Relaxed structures from a DFT study of interstitial Pd in HfZrO4 (Cmmm)

They can include metastable forms and reference structures, such as a clean host or a free molecule. Learned potentials proposed many of the starting structures, and made any amorphous part.

A periodic cell (Hf24O96PdZr24, charge +3, atomic moments summing to 0.9 μB), relaxed in r2SCAN:
145
Lattice="-13.71 0 0 -6.855 -6.8707 9.7154 -6.855 6.8707 9.7154" pbc="T T T"
Hf -13.655 -0.007 0.014
O -2.04 0.031 0.085
Zr -10.305 -0.004 1.644
Zr -3.455 -0.033 1.647
O -15.808 0.002 3.215
Hf -13.712 0.034 3.231
O -11.633 0.001 3.249
O -8.936 -0.001 3.235
O -4.778 -0.021 3.241
Hf -6.859 -0.011 3.27
O -10.274 -2.12 4.837
O -13.718 -1.315 4.837
O -10.313 2.099 4.84
Zr -13.712 -3.409 4.859
Zr -6.85 -3.433 4.876
O -17.139 -2.114 4.866
O -6.853 -1.322 4.866
Zr -17.143 -0.003 4.876
Zr -10.28 -0.027 4.859
O -13.67 1.345 4.884
O -6.842 1.325 4.856
O -3.457 2.104 4.859
Hf -10.214 3.333 6.423
O -15.097 3.404 6.392
O -15.056 -3.451 6.471
Hf -17.144 -3.442 6.485
O -12.367 -3.427 6.48
Hf -10.292 -3.388 6.451
O -8.21 -3.427 6.464
O -5.516 -3.447 6.491
O -15.782 -0.01 6.465
Hf -13.7 -0.047 6.451
O -11.626 -0.008 6.479
O -8.936 0.015 6.47
Hf -6.848 0.006 6.485
O -4.766 0.01 6.491
Hf -17.192 3.442 6.463
O -8.197 3.411 6.458
O -5.524 3.444 6.494
O -12.372 3.564 6.643
O -13.71 -5.55 8.096
O -6.941 -5.562 8.096
O -17.133 -4.766 8.096
O -10.245 -4.709 8.096
Zr -13.721 -3.424 8.097
Zr -6.877 -3.428 8.096
O -17.126 -2.117 8.096
O -10.286 -2.101 8.096
O -13.707 -1.334 8.096
O -6.866 -1.319 8.096
Zr -17.116 -0.007 8.096
Zr -10.272 -0.012 8.096
O -13.748 1.273 8.096
O -6.86 1.33 8.096
O -17.052 2.126 8.096
O -10.282 2.114 8.096
Zr -14.047 3.235 8.096
Zr -6.874 3.433 8.097
O -17.094 4.755 8.096
O -10.068 4.776 8.096
Pd -11.995 5.153 8.096
O -13.923 5.53 8.096
O -6.898 5.551 8.096
O -11.62 6.742 9.549
O -12.373 3.56 9.552
O -15.795 -6.847 9.735
O -15.056 -3.451 9.722
O -19.226 -3.446 9.701
Hf -17.144 -3.443 9.707
O -12.367 -3.427 9.713
Hf -10.292 -3.388 9.741
O -8.21 -3.426 9.727
O -18.476 0.011 9.701
O -15.782 -0.01 9.727
Hf -13.7 -0.048 9.742
O -11.626 -0.009 9.713
O -8.936 0.015 9.722
Hf -6.848 0.007 9.707
O -19.234 3.444 9.699
Hf -17.192 3.442 9.73
O -8.197 3.411 9.735
Hf -13.778 -6.769 9.769
Hf -10.215 3.333 9.77
O -15.097 3.404 9.8
O -20.535 -5.54 11.333
O -17.15 -4.761 11.337
O -10.323 -4.781 11.308
Zr -20.56 -3.433 11.316
Zr -13.713 -3.409 11.334
O -17.139 -2.114 11.326
O -20.563 -1.322 11.326
Zr -17.142 -0.003 11.316
Zr -10.28 -0.027 11.334
O -20.553 1.325 11.336
O -13.669 1.345 11.308
O -17.166 2.104 11.333
O -10.303 4.735 11.31
O -17.157 4.751 11.346
O -20.545 5.555 11.346
O -13.689 5.571 11.31
O -13.679 -5.535 11.352
O -10.274 -2.12 11.356
O -13.718 -1.316 11.356
O -10.312 2.099 11.352
Zr -20.542 3.439 11.36
Zr -13.681 3.467 11.363
Hf -17.133 -3.424 12.921
O -12.359 -3.436 12.944
Hf -20.569 -0.011 12.921
O -11.633 0.001 12.944
O -21.911 3.437 12.95
Hf -17.135 3.401 12.946
O -15.04 3.432 12.931
Hf -10.28 -3.47 12.961
O -21.894 -3.438 12.977
O -19.215 -3.415 12.951
O -15.056 -3.435 12.958
O -22.646 -0.002 12.958
O -18.488 -0.021 12.95
O -15.808 0.003 12.977
Hf -13.712 0.034 12.961
O -19.214 3.434 12.964
Hf -10.278 3.446 12.987
O -12.359 3.456 12.957
Zr -20.537 -3.403 14.545
Zr -13.688 -3.432 14.548
Zr -17.166 -0.032 14.545
Zr -10.304 -0.004 14.548
O -17.158 -2.136 14.598
O -10.302 -2.12 14.561
O -20.543 -1.3 14.597
O -13.69 -1.317 14.561
O -20.535 1.336 14.556
O -13.681 1.331 14.574
O -17.178 2.09 14.6
O -10.294 2.11 14.572
O -15.75 0.031 16.107
Hf -20.632 0.102 16.138
O -22.65 0.024 16.173
Hf -13.655 -0.008 16.178
O -11.613 -0.009 16.209
O -18.474 -0.126 16.356
Zr -23.974 0.002 17.811
Zr -16.799 0.2 17.811
O -25.324 -0.009 19.414

A periodic cell (Hf24O96PdZr24, charge +2), relaxed in r2SCAN:
145
Lattice="-13.71 0 0 -6.855 -6.8707 9.7154 -6.855 6.8707 9.7154" pbc="T T T"
Zr -10.227 -0.001 1.635
Zr -3.535 -0.005 1.663
O -11.653 -0.054 3.205
O -15.812 -0.035 3.203
Hf -13.741 0.006 3.245
Hf -6.873 0.008 3.247
O -8.944 0.016 3.265
O -4.792 0.025 3.27
O -13.734 -1.325 4.841
O -13.71 1.305 4.824
Zr -13.754 -3.435 4.878
Zr -6.856 -3.434 4.873
O -17.137 -2.114 4.873
O -10.29 -2.1 4.85
O -6.859 -1.314 4.856
Zr -17.124 -0.007 4.882
Zr -10.32 0.002 4.861
O -6.874 1.337 4.858
O -17.118 2.1 4.857
O -10.282 2.133 4.892
O -5.491 3.412 6.445
Hf -17.152 -3.441 6.497
O -15.064 -3.429 6.489
O -12.376 -3.422 6.465
Hf -10.295 -3.402 6.457
O -8.217 -3.409 6.482
O -5.516 -3.406 6.48
O -15.793 -0.005 6.485
Hf -13.717 -0.015 6.483
O -11.641 -0.019 6.474
O -8.949 0.001 6.468
Hf -6.859 0.018 6.458
O -4.775 -0.002 6.472
Hf -17.118 3.429 6.469
O -15.048 3.421 6.451
Hf -10.251 3.432 6.47
O -12.339 3.492 6.511
O -8.18 3.473 6.513
O -6.83 -5.489 8.015
O -13.691 -5.551 8.088
O -17.124 -4.766 8.097
O -10.309 -4.739 8.077
Zr -13.71 -3.431 8.104
Zr -6.867 -3.369 8.088
O -17.15 -2.115 8.113
O -10.288 -2.117 8.113
O -13.702 -1.321 8.099
O -6.866 -1.293 8.099
Zr -17.145 -0.005 8.105
Zr -10.282 -0.034 8.089
O -13.723 1.325 8.074
O -6.822 1.34 8.084
O -17.144 2.116 8.095
O -10.342 2.099 8.067
Zr -13.765 3.438 8.081
Zr -6.747 3.441 8.052
O -17.139 4.755 8.09
O -13.712 5.547 8.097
O -6.678 5.604 8.072
O -10.105 4.773 8.304
Hf -13.715 -6.866 9.715
O -18.418 -6.807 9.723
Hf -20.386 -6.628 9.652
O -8.913 -6.637 9.716
O -19.227 -3.477 9.711
Hf -17.137 -3.45 9.721
Hf -10.285 -3.455 9.729
O -8.202 -3.458 9.72
O -15.054 -3.443 9.716
O -12.358 -3.441 9.713
O -18.489 0.008 9.718
O -15.793 0.01 9.714
Hf -13.71 0.016 9.71
O -11.62 0.044 9.72
O -8.935 0.025 9.711
Hf -6.852 0.021 9.702
O -8.225 3.205 9.715
O -19.22 3.444 9.731
Hf -17.131 3.432 9.716
O -15.073 3.448 9.722
O -12.429 3.374 9.708
Pd -8.569 5.155 9.715
O -15.774 6.86 9.709
Hf -10.461 3.195 9.779
O -20.742 5.536 11.127
O -13.704 -5.55 11.335
O -10.316 -4.774 11.347
Zr -20.565 -3.399 11.342
Zr -13.702 -3.429 11.326
O -17.145 -2.113 11.332
O -10.271 -2.14 11.332
O -20.559 -1.316 11.318
O -13.697 -1.319 11.319
Zr -10.269 -0.064 11.342
Zr -17.137 -0.002 11.327
O -13.723 1.332 11.334
O -17.156 2.117 11.343
O -17.136 4.761 11.335
O -13.708 5.553 11.341
O -20.504 -5.532 11.364
O -17.124 -4.759 11.357
O -20.539 1.306 11.354
O -10.306 2.055 11.415
Zr -20.495 3.345 11.383
Zr -13.752 3.444 11.367
O -10.459 4.704 11.359
Hf -17.13 -3.418 12.948
O -15.054 -3.429 12.946
O -22.63 -0.024 12.948
O -15.783 -0.004 12.942
Hf -13.695 0.008 12.934
O -21.915 3.456 12.923
Hf -10.279 -3.452 12.973
O -21.898 -3.435 12.962
O -19.206 -3.415 12.957
O -12.362 -3.433 12.959
Hf -20.552 -0.031 12.974
O -18.471 -0.012 12.966
O -11.621 -0.027 12.951
Hf -17.133 3.436 12.955
O -15.073 3.448 12.967
O -12.389 3.417 12.97
Hf -10.302 3.443 12.991
O -19.224 3.462 12.968
Zr -13.723 -3.427 14.549
Zr -20.527 -3.435 14.57
O -23.988 -2.12 14.575
O -17.113 -2.108 14.589
O -20.557 -1.334 14.58
O -13.71 -1.32 14.558
Zr -17.093 0.002 14.553
Zr -10.281 0 14.558
O -20.566 1.32 14.566
O -13.714 1.329 14.555
O -23.988 2.108 14.592
O -17.136 2.117 14.58
O -22.629 -0.011 16.179
Hf -20.569 0.001 16.192
O -18.478 -0.025 16.178
O -15.787 -0.018 16.224
Hf -13.69 -0.007 16.155
O -11.602 0.02 16.176
Zr -23.949 -0.007 17.779
Zr -17.206 0.093 17.763
O -18.482 -0.007 19.415

A periodic cell (Hf12O48PdZr12, charge +2), relaxed in r2SCAN with forces of up to 0.17 eV/Å left:
73
Lattice="6.855 -6.8707 0 -6.855 -6.8707 0 0 0 -9.7154" pbc="T T T"
Hf -3.475 -10.237 -9.684
Hf -6.795 -6.915 -9.683
O -2.071 -6.811 -9.695
Hf -0.019 -6.769 -9.676
Hf -3.393 -3.511 -9.676
O -1.345 -3.466 -9.696
O -1.386 -10.318 -9.647
O 4.823 -6.84 -9.643
O 0.054 -12.399 -8.116
Zr 0.028 -10.286 -8.093
O -3.432 -8.968 -8.074
O 3.404 -8.978 -8.133
O 0.031 -8.174 -8.135
Zr -3.433 -6.869 -8.079
Zr 3.406 -6.865 -8.091
O 0.018 -5.533 -8.069
O 3.385 -4.75 -8.115
O -3.442 -4.747 -8.071
Zr 0.014 -3.411 -8.079
O 0.012 -1.313 -8.073
Hf -0.007 -13.687 -6.479
O -1.326 -10.304 -6.482
O 1.355 -10.266 -6.479
Hf 3.436 -10.25 -6.479
O -4.774 -6.853 -6.48
O -2.074 -6.876 -6.478
Hf -0.004 -6.902 -6.479
O 2.078 -6.889 -6.478
O 4.759 -6.846 -6.475
Hf 3.437 -3.464 -6.478
O -1.346 -3.406 -6.479
O 1.355 -3.427 -6.479
Zr 0.025 -10.286 -4.868
O -3.432 -8.968 -4.883
Zr -3.437 -6.871 -4.879
Zr 3.404 -6.867 -4.861
O 0.021 -5.533 -4.889
O -3.439 -4.749 -4.89
Zr 0.012 -3.412 -4.879
O 0.013 -1.314 -4.883
O 0.051 -12.4 -4.843
O 3.403 -8.98 -4.823
O 0.031 -8.173 -4.822
O 3.381 -4.752 -4.841
O -1.388 -10.316 -3.313
Hf -3.476 -10.237 -3.272
Hf -6.798 -6.914 -3.274
O -2.073 -6.808 -3.263
Hf -0.024 -6.768 -3.281
O 4.821 -6.836 -3.311
Hf -3.396 -3.516 -3.282
O -1.345 -3.47 -3.262
O 1.321 -10.308 -3.153
O -4.751 -6.866 -3.225
O 1.331 -3.412 -3.227
O 2.113 -6.858 -3.143
O -0.108 -12.48 -1.62
Zr -0.269 -10.48 -1.624
O -3.399 -8.951 -1.621
O 3.644 -8.952 -1.625
Pd 1.715 -8.575 -1.628
O -0.216 -8.199 -1.623
Zr -3.382 -6.859 -1.62
Zr 3.712 -6.675 -1.617
O 0.009 -5.535 -1.621
O -3.427 -4.745 -1.619
O 3.533 -4.674 -1.621
Zr -0.031 -3.421 -1.621
O -0.018 -1.328 -1.621
O 1.324 -10.29 -0.099
O 2.115 -6.847 -0.087
O -4.749 -6.868 -0.016
O 1.332 -3.413 -0.015

A periodic cell (Hf12O48PdZr12, charge +2), relaxed in r2SCAN with forces of up to 0.14 eV/Å left:
73
Lattice="6.855 -6.8707 0 -6.855 -6.8707 0 0 0 -9.7154" pbc="T T T"
O -1.35 -10.295 -9.674
Hf 3.425 -10.292 -9.697
O -4.78 -6.877 -9.685
Hf 0.003 -6.88 -9.708
O 4.775 -6.874 -9.671
O 1.347 -3.428 -9.684
Hf 3.414 -3.433 -9.681
Hf 0.008 -0.007 -9.68
O 0.017 -12.407 -8.088
Zr 0.057 -10.301 -8.085
O -3.428 -8.979 -8.089
O 3.396 -8.981 -8.081
O 0.027 -8.193 -8.093
Zr -3.388 -6.865 -8.089
Zr 3.366 -6.873 -8.085
O -0.003 -5.562 -8.094
O 3.406 -4.767 -8.084
O -3.429 -4.741 -8.077
Zr -0.044 -3.438 -8.084
O -0.003 -1.324 -8.085
O -1.352 -10.298 -6.503
Hf 3.419 -10.293 -6.465
Hf -6.845 -6.872 -6.492
O -4.779 -6.875 -6.489
O -2.082 -6.914 -6.46
Hf -0.002 -6.883 -6.476
O 4.773 -6.881 -6.499
O -1.357 -3.378 -6.45
O 1.348 -3.426 -6.488
Hf 3.414 -3.424 -6.493
O 1.335 -10.274 -6.422
O 2.085 -6.897 -6.424
O -0.045 -12.415 -4.864
Zr -0.108 -10.338 -4.892
Zr -3.483 -6.922 -4.882
Zr 3.526 -6.819 -4.893
O -0.035 -5.498 -4.92
O -3.392 -4.799 -4.906
O 3.466 -4.754 -4.865
Zr 0.054 -3.377 -4.878
O -3.43 -9 -4.839
O -0.046 -8.158 -4.779
O 0 -1.301 -4.842
O 3.409 -9.005 -4.742
Hf 0.002 -13.718 -3.231
O 1.369 -10.526 -3.229
O -1.351 -10.304 -3.225
Pd 1.712 -8.587 -3.232
O -4.793 -6.854 -3.231
O 4.775 -6.872 -3.23
O -2.16 -6.76 -3.227
Hf -0.181 -6.61 -3.242
O 2.055 -6.648 -3.23
Hf -3.251 -3.695 -3.216
O -1.273 -3.542 -3.23
Hf 3.421 -3.457 -3.227
O 1.362 -3.449 -3.228
O 3.466 -9.017 -1.677
O 0.013 -8.169 -1.714
O -0.04 -12.421 -1.593
Zr -0.101 -10.353 -1.564
O -3.431 -9.004 -1.616
Zr -3.487 -6.928 -1.58
Zr 3.528 -6.837 -1.565
O -0.036 -5.505 -1.553
O 3.466 -4.76 -1.593
Zr 0.053 -3.381 -1.579
O -0.001 -1.303 -1.618
O -3.4 -4.806 -1.539
O 1.338 -10.278 -0.032
O -2.076 -6.923 -0.008
O 2.088 -6.899 -0.034
O -1.349 -3.392 0.001

A periodic cell (Hf12O48PdZr12), relaxed in r2SCAN with forces of up to 0.20 eV/Å left:
73
Lattice="6.855 -6.8707 0 -6.855 -6.8707 0 0 0 -9.7154" pbc="T T T"
O -4.797 -6.886 -9.714
O -3.196 -8.986 -8.179
Zr -3.353 -6.845 -8.172
O -0.099 -5.552 -8.172
O -3.357 -4.739 -8.16
Zr -0.069 -3.448 -8.176
O -0.251 -1.287 -8.186
O -0.036 -12.386 -8.131
Zr 0.032 -10.27 -8.148
O 3.455 -8.982 -8.135
O -0.025 -8.173 -8.132
Zr 3.404 -6.89 -8.15
O 3.481 -4.768 -8.149
Pd 1.701 -1.796 -6.829
Hf -3.278 -10.433 -6.482
O -1.274 -10.354 -6.501
O 1.38 -10.286 -6.524
O -2.096 -6.861 -6.509
O 2.053 -6.858 -6.523
Hf -0.013 -6.817 -6.514
O 4.704 -6.79 -6.501
Hf 6.72 -6.772 -6.484
O -4.798 -6.632 -6.543
O 1.355 -3.79 -6.546
Hf -3.408 -3.461 -6.515
O -1.334 -3.413 -6.512
O -0.016 -12.378 -4.875
Zr 0.065 -10.261 -4.876
O 3.443 -8.988 -4.901
O -0.015 -8.166 -4.905
Zr -3.425 -6.898 -4.897
Zr 3.374 -6.902 -4.875
O -0.054 -5.527 -4.882
O -3.395 -4.761 -4.89
O 3.459 -4.78 -4.858
Zr 0.028 -3.38 -4.92
O -3.213 -9.006 -4.84
O -0.235 -1.265 -4.821
Hf -3.367 -10.3 -3.263
O -1.29 -10.324 -3.258
O 1.392 -10.283 -3.281
O -4.815 -6.908 -3.322
O 2.038 -6.87 -3.285
O -2.123 -6.83 -3.258
Hf -0.047 -6.831 -3.28
O 4.717 -6.819 -3.25
Hf 6.795 -6.839 -3.26
O -1.305 -3.454 -3.271
Hf -3.373 -3.448 -3.281
O 1.391 -3.371 -3.324
Zr 0.043 -10.287 -1.659
O -3.416 -8.976 -1.651
O 3.443 -8.974 -1.67
O -0.018 -8.178 -1.671
Zr -3.511 -6.87 -1.671
Zr 3.38 -6.858 -1.658
O 0.04 -5.525 -1.662
O -3.467 -4.757 -1.662
Zr 0.071 -3.406 -1.686
O -0.007 -1.298 -1.65
O 0.013 -12.392 -1.645
O 3.413 -4.751 -1.648
O -1.304 -10.318 -0.062
Hf -0.027 -6.865 -0.057
O -2.103 -6.833 -0.105
O 4.726 -6.828 -0.067
O -1.33 -3.454 -0.108
Hf -3.4 -3.42 -0.059
Hf -3.388 -10.307 -0.032
O 1.379 -10.283 -0.024
O 2.047 -6.87 -0.02
Hf 6.81 -6.842 -0.025
O 1.365 -3.402 -0.011

A periodic cell (Hf24O96PdZr24, charge -2), relaxed in r2SCAN:
145
Lattice="-13.71 0 0 -6.855 -6.8707 9.7154 -6.855 6.8707 9.7154" pbc="T T T"
Zr -10.265 -0.037 1.608
Zr -3.448 -0.017 1.612
O -8.972 -0.138 3.201
O -4.788 -0.067 3.209
O -15.833 -0.042 3.243
Hf -13.778 -0.041 3.226
O -11.693 -0.028 3.155
Hf -6.897 -0.035 3.233
O -10.34 -2.103 4.844
O -6.843 -1.357 4.848
Zr -10.503 0.034 4.82
O -6.617 1.273 4.827
O -11.368 2.311 4.816
Zr -13.365 3.304 4.829
O -3.438 -2.134 4.868
O -13.706 -1.361 4.852
Zr -3.489 -0.022 4.851
O -13.803 1.255 4.856
O -3.438 2.078 4.855
Pd -8.768 1.722 5.514
O -15.033 3.38 6.427
Hf -17.136 -3.455 6.501
O -15.06 -3.447 6.467
O -12.37 -3.449 6.477
Hf -10.285 -3.393 6.478
O -8.201 -3.426 6.484
O -5.506 -3.445 6.47
O -15.824 -0.052 6.472
Hf -6.818 -0.097 6.489
O -4.761 -0.084 6.513
Hf -13.768 -0.048 6.48
O -11.681 -0.035 6.521
Hf -17.101 3.412 6.461
O -5.493 3.43 6.454
Hf -10.351 3.455 6.471
O -8.922 -0.243 6.551
O -8.179 3.743 6.635
O -12.408 3.64 6.652
O -13.707 -5.568 8.071
O -6.862 -5.557 8.082
O -17.134 -4.785 8.1
O -10.28 -4.759 8.078
Zr -13.728 -3.466 8.099
Zr -6.828 -3.457 8.107
O -17.131 -2.146 8.131
O -10.32 -2.118 8.119
O -13.743 -1.343 8.11
O -6.795 -1.345 8.134
Zr -17.125 -0.036 8.118
Zr -10.284 0.017 8.084
O -13.734 1.308 8.077
O -6.859 1.306 8.059
O -17.131 2.08 8.087
O -10.349 2.115 8.138
Zr -13.824 3.429 8.086
Zr -6.806 3.44 8.07
O -17.122 4.727 8.101
O -13.787 5.552 8.138
O -6.776 5.569 8.138
O -10.291 4.78 8.151
Hf -20.56 -6.857 9.721
O -11.639 -6.853 9.71
O -8.937 -6.867 9.715
Hf -13.718 -6.85 9.711
O -19.217 -3.49 9.722
O -15.049 -3.476 9.715
O -12.351 -3.453 9.679
Hf -10.285 -3.451 9.703
O -8.215 -3.442 9.666
O -18.481 0 9.727
O -15.783 -0.012 9.729
Hf -13.697 0.005 9.711
O -11.624 -0.017 9.723
O -8.937 0.019 9.704
Hf -6.858 0.029 9.718
Hf -17.157 3.386 9.728
O -12.389 3.419 9.718
Hf -10.297 3.436 9.708
O -8.203 3.396 9.711
Hf -17.135 -3.464 9.778
O -19.216 3.415 9.751
O -15.086 3.418 9.765
O -10.271 -4.774 11.34
Zr -20.631 -3.428 11.343
Zr -13.657 -3.427 11.34
O -17.117 -2.136 11.342
O -10.247 -2.13 11.337
O -20.64 -1.311 11.291
O -13.654 -1.303 11.31
Zr -17.132 -0.058 11.35
Zr -10.272 -0.011 11.327
O -13.711 1.322 11.335
Zr -20.596 3.412 11.323
Zr -13.692 3.434 11.327
O -17.164 4.724 11.318
O -10.289 4.744 11.347
O -20.606 5.529 11.317
O -13.697 5.54 11.314
O -20.595 -5.558 11.355
O -13.734 -5.555 11.361
O -17.11 -4.795 11.387
O -20.562 1.307 11.356
O -17.14 2.083 11.351
O -10.284 2.097 11.35
O -19.205 -3.212 12.753
O -15.029 -3.231 12.808
Hf -13.703 -0.008 12.942
O -11.62 0 12.949
O -19.229 3.411 12.948
O -21.861 -3.49 13.003
Hf -10.23 -3.456 12.967
O -12.337 -3.432 12.956
Hf -20.563 -0.073 12.963
O -22.643 -0.019 12.96
O -18.482 -0.007 12.956
O -15.782 0.004 12.963
O -21.92 3.421 12.967
Hf -17.145 3.432 12.954
O -15.062 3.429 12.957
O -12.367 3.415 12.964
Hf -10.288 3.417 12.964
Hf -17.096 -3.528 13.058
Zr -13.787 -3.406 14.541
O -23.981 -2.127 14.571
O -17.128 -2.089 14.574
O -20.515 -1.376 14.568
O -13.696 -1.311 14.557
Zr -17.138 0.004 14.576
Zr -10.281 -0.018 14.569
O -20.575 1.276 14.576
O -13.705 1.306 14.582
O -23.991 2.095 14.586
O -17.135 2.12 14.586
Zr -20.552 3.381 14.569
Zr -13.728 3.398 14.573
Hf -20.563 -0.089 16.183
O -22.647 -0.029 16.186
O -18.483 -0.018 16.199
O -15.786 -0.005 16.195
Hf -13.713 -0.046 16.203
O -11.628 -0.014 16.186
Zr -23.999 -0.021 17.806
Zr -17.132 -0.008 17.812
O -25.339 0.003 19.424
O -22.652 0 19.422

A periodic cell (Hf12O48PdZr12, charge -2), relaxed in r2SCAN with forces of up to 0.10 eV/Å left:
73
Lattice="6.855 -6.8707 0 -6.855 -6.8707 0 0 0 -9.7154" pbc="T T T"
O -1.34 -10.253 -9.663
Hf 3.387 -10.206 -9.708
Hf -0.044 -7.063 -9.669
O -2.111 -6.943 -9.692
O 4.788 -6.906 -9.708
Hf 0.003 -0.076 -9.703
O 2.026 -7.533 -9.612
O 1.307 -3.069 -9.533
Zr 3.335 -6.795 -8.195
O -0.001 -12.434 -8.115
Zr -0.007 -10.342 -8.091
O -3.403 -8.966 -8.07
Zr -3.464 -6.878 -8.094
O -0.04 -5.569 -8.113
O -3.43 -4.749 -8.125
Zr -0.059 -3.429 -8.077
O 3.54 -8.992 -8.034
O -0.101 -8.229 -7.997
O 3.59 -4.73 -7.978
O -0.089 -1.303 -8.034
Hf -3.402 -10.263 -6.477
O 1.385 -10.316 -6.516
O -4.807 -6.859 -6.481
O 4.743 -6.864 -6.493
O -2.11 -6.821 -6.467
Hf -0.033 -6.824 -6.464
O 2.044 -6.835 -6.521
Hf 6.788 -6.848 -6.473
O 1.357 -3.459 -6.482
Hf -3.394 -3.436 -6.487
O -1.299 -10.318 -6.433
O -1.338 -3.464 -6.41
Zr 0.1 -10.283 -4.863
O 3.393 -8.995 -4.861
O -3.395 -8.946 -4.867
O 0.04 -8.177 -4.893
Zr -3.463 -6.863 -4.862
Zr 3.4 -6.863 -4.911
O 3.419 -4.749 -4.851
O 0.022 -1.317 -4.874
O 0.019 -12.403 -4.842
O -0.003 -5.548 -4.825
O -3.432 -4.766 -4.844
Zr 0.041 -3.434 -4.829
O -1.281 -10.131 -3.361
O -2.103 -6.908 -3.265
O 2.08 -6.913 -3.276
O 4.798 -6.898 -3.342
O 1.396 -3.397 -3.271
Hf 0.003 -0.013 -3.254
Hf -3.367 -10.287 -3.25
O 1.361 -10.335 -3.184
O -4.776 -6.867 -3.222
Hf -0.001 -6.92 -3.236
Hf -3.396 -3.45 -3.222
O -1.314 -3.427 -3.241
O 4.056 -4.685 -1.8
O 3.51 -8.993 -1.665
Zr 3.533 -6.861 -1.667
O -0.245 -5.589 -1.663
O -0.009 -12.46 -1.612
Zr -0.133 -10.386 -1.636
O -3.469 -8.989 -1.611
O -0.066 -8.243 -1.647
Zr -3.399 -6.868 -1.613
O -3.42 -4.759 -1.591
Zr 0.065 -3.444 -1.587
O -0.016 -1.327 -1.646
Pd 1.749 -5.364 -0.723
O 1.311 -10.331 -0.029
O -4.788 -6.875 -0.005
Hf 3.411 -3.506 -0.012
O -1.355 -3.432 -0.006

A periodic cell (Hf24O96PdZr24, charge +1, atomic moments summing to 1 μB), relaxed in r2SCAN:
145
Lattice="-13.71 0 0 -6.855 -6.8707 9.7154 -6.855 6.8707 9.7154" pbc="T T T"
O -8.934 -0.005 0.009
O -4.771 -0.001 0.005
O -2.078 0.002 0.009
Zr -10.283 0 1.616
Zr -3.43 -0.01 1.629
O -15.792 -0.007 3.246
Hf -13.71 -0.005 3.242
O -11.626 -0.006 3.238
O -8.934 -0.003 3.236
Hf -6.855 0.043 3.214
O -4.775 0.013 3.239
Zr -6.633 -3.269 4.84
Zr -13.664 -3.432 4.855
O -10.279 -2.114 4.864
O -3.452 -2.117 4.856
O -13.705 -1.323 4.859
O -6.796 -1.261 4.862
Zr -10.281 0 4.859
Zr -3.429 0.006 4.862
O -13.708 1.321 4.858
O -6.864 1.342 4.857
O -10.274 2.093 4.86
O -3.43 2.114 4.858
Zr -13.709 3.43 4.855
Zr -6.857 3.435 4.858
O -8.184 -3.408 6.424
Hf -17.096 -3.436 6.482
O -15.041 -3.432 6.458
O -12.373 -3.384 6.51
Hf -10.32 -3.387 6.507
O -5.475 -3.38 6.522
O -15.79 -0.005 6.475
Hf -13.71 -0.002 6.475
O -11.626 -0.009 6.481
O -8.932 -0.002 6.479
Hf -6.852 0.047 6.499
O -4.772 0.013 6.487
Hf -17.137 3.44 6.474
O -15.056 3.441 6.47
O -12.363 3.421 6.478
Hf -10.282 3.392 6.502
O -8.204 3.438 6.48
O -5.512 3.441 6.478
O -6.886 -5.551 8.067
O -13.729 -5.539 8.091
O -17.127 -4.76 8.093
O -10.261 -4.765 8.07
Zr -13.733 -3.423 8.109
Zr -6.878 -3.434 8.099
O -17.112 -2.111 8.1
O -10.288 -2.117 8.113
O -13.72 -1.311 8.109
O -6.862 -1.316 8.09
Zr -17.133 -0.002 8.095
Zr -10.283 -0.003 8.098
O -13.71 1.33 8.09
O -6.848 1.332 8.112
O -17.136 2.108 8.09
O -10.281 2.096 8.108
Zr -13.708 3.445 8.087
Zr -6.854 3.435 8.1
O -17.131 4.75 8.107
O -10.298 4.735 8.104
O -6.833 5.544 8.118
O -13.734 5.553 8.097
Hf -20.562 -6.851 9.728
O -18.485 -6.853 9.713
Hf -10.289 -3.465 9.727
O -19.229 -3.434 9.705
Hf -17.147 -3.429 9.709
O -15.064 -3.43 9.726
O -12.367 -3.446 9.711
O -8.207 -3.445 9.712
Hf -20.556 -0.007 9.723
O -18.474 -0.002 9.727
O -15.786 0.01 9.72
Hf -13.703 0.029 9.705
O -11.625 0.011 9.721
O -8.928 -0.007 9.705
O -19.218 3.418 9.719
Hf -17.14 3.415 9.704
O -15.059 3.433 9.708
O -12.366 3.436 9.711
Hf -10.288 3.432 9.725
O -8.204 3.44 9.707
O -20.567 -5.544 11.341
O -13.711 -5.532 11.325
O -17.145 -4.768 11.32
O -10.282 -4.766 11.342
Zr -20.57 -3.434 11.337
Zr -13.711 -3.433 11.333
O -17.131 -2.121 11.342
O -10.272 -2.125 11.322
O -20.59 -1.325 11.333
O -13.704 -1.319 11.319
Zr -17.115 -0.003 11.333
Zr -10.259 -0.013 11.323
O -20.576 1.324 11.338
O -10.263 2.102 11.341
Zr -20.571 3.443 11.323
Zr -13.732 3.453 11.317
O -17.16 4.761 11.313
O -10.258 4.753 11.335
O -20.573 5.556 11.325
O -13.695 5.571 11.328
O -13.732 1.328 11.362
O -17.107 2.115 11.365
Hf -17.141 -3.483 12.933
O -19.22 -3.449 12.945
O -18.517 -0.055 12.911
O -11.618 -0.053 12.922
Hf -20.606 0.001 12.95
Hf -13.671 -0.05 12.924
Hf -10.232 3.428 12.949
O -19.218 3.493 12.924
Hf -17.146 3.497 12.927
O -12.321 3.475 12.897
O -15.022 3.586 12.948
O -21.912 -3.431 12.957
O -15.061 -3.434 12.953
O -12.367 -3.426 12.951
Hf -10.283 -3.433 12.957
O -22.661 -0.004 12.974
O -15.808 -0.031 13.007
O -21.89 3.433 12.97
O -17.198 -2.175 14.571
O -10.287 -2.113 14.572
O -20.541 -1.319 14.576
O -13.714 -1.322 14.568
Zr -17.359 -0.167 14.593
Zr -10.328 -0.004 14.577
O -20.543 1.324 14.572
O -13.409 1.327 14.577
Pd -15.423 1.716 14.565
O -17.437 2.108 14.569
O -10.304 2.111 14.576
O -15.826 -0.15 16.2
Hf -13.702 -0.061 16.22
O -11.629 -0.057 16.222
O -22.667 0.002 16.178
Hf -20.615 0.006 16.198
O -18.527 -0.039 16.25
Zr -23.987 -0.008 17.824
Zr -17.116 -0.018 17.83
Hf -20.559 0.003 19.422
